Computed values

Compound; Space group; Case; Method; Remark; Cell volume per atom [Å^3/atom]; measured
Zr2TaRu6In3; No. 65; -; HSE12s; -; 16; -
Sc4HfNbCo6; No. 139; -; PBEsol; -; 15; -
Mg2Sb2O7; No. 12; -; HSE06; -; 14; -
Sr2AgCuSe4; C2/m; -; MACE-MPA-0 (machine-learned potential); -; 28; -
MgCdTe2; P-4m2; -1.5% biaxial strain in the (001) plane; PET-MAD-S 1.6 (machine-learned potential); -; 34; -
tetragonal yttrium oxyfluoride; -; -; PBEsol; -; 13; YOF (R-3m): volume 13.10 Å³/atom (diffraction)
Be3Mg5S6Se2; P3m1; -; HSE06; -; 20; -
theta-Al2O3; C2/m; at 6 GPa; r2SCAN; -; 9; Al2O3 (C2/m) at ambient pressure: volume 9.37 Å³/atom (diffraction)
Ca2IrNi; No. 160; -; rVV10; -; 27; -
NbW; Cmmm; at 7.5 GPa; HSE06; -; 16; -
AlN; F-43m; -; AFQMC; -; 11; AlN (P63mc): volume 10.43 Å³/atom (diffraction)
SrPdSb; P-6m2; +3% uniaxial strain along [1-100]; r2SCAN-L; -; 27; -
niobium mononitride (NbN); No. 109; (001)-plane biaxial strain: -2.4%; r2SCAN; -; 10; unstrained NbN (Fm-3m): volume 10.52 Å³/atom (diffraction)
Pb2OFI; No. 67; -; HSEsol; -; 23; -
Pb2CdSnSe4; No. 160; -; PBE0+SOC; -; 27; -
ZrCr2Mn; No. 216; -; HSE06; -; 13; -
Ba2SeSI2; No. 5; -; r2SCAN+SOC; -; 39; -
NiAu4Li; No. 123; -; HSE06; -; 16; -
Cd2Fe3Si; No. 166; (0001)-plane biaxial strain: +2.4%; r2SCAN; -; 15; -
ScAu4; No. 87; -; HSE06; -; 18; -
SiPtO4; No. 10; -; PBEsol; -; 9; -
Sc2HfTe4; No. 65; (001)-plane biaxial strain: +2%; BEEF-vdW; -; 29; -
MgZnO2; No. 122; -; r2SCAN; -; 12; -
Mn3Pt2; P4/mmm; +2% uniaxial strain along [100]; PET-OMat-S (machine-learned potential); not the ground state; 15; -
PdAu2Zn2; No. 166; pressure: 1.5 GPa; MS0; -; 15; -
Fe9Sn2Si; No. 71; -; PBEsol; -; 12; -
BaZn3Si; No. 160; -; BEEF-vdW; -; 24; -
Na2HfSO6; R-3; -; MACE-MPA-0 (machine-learned potential); -; 10; -
Ca2AuPd; No. 123; -; r2SCAN+SOC; -; 22; -
zinc(II) oxide (ZnO); No. 156; -; HSE06; -; 12; ZnO (P63mc): volume 11.90 Å³/atom (293 K, diffraction)
Ba2Mg3Ge; R-3m; -; HSE06; -; 30; -
HfTa2N; No. 129; pressure: 6 GPa; PET-OMat-S (machine-learned potential); -; 15; -